BiTeCl in P63mc | r²SCAN+rVV10 | bulk modulus: 24 GPa; vs experimental value: bulk modulus = 29 GPa (hexagonal layered low-pressure phase, high-pressure powder XRD)
N4 U3 Zr1 in #221 | DFT-r2SCAN | maximum local magnetic moment: 1.21 Bohr magnetons | J<sub>s</sub>: 0.00 T | absolute spin polarisation at the Fermi level: 0.0 % | energy gain of the FM state over the most stable alternative spin configuration: -18 meV per magnetic atom
F6 Hg2 Zn1 in #148 | DFT-HSE06 | theoretical band gap: 3.74 eV
Be2 Gd1 Ir2 in #139 | DFT-r2SCAN | density: 12.29 g/cm3 | decomposition energy ΔE<sub>d</sub> (compound minus competing phases): 43 meV per atom | cohesive energy of the solid: 5.76 eV atom⁻¹ | DOS at the Fermi level: 0.33 per eV per atom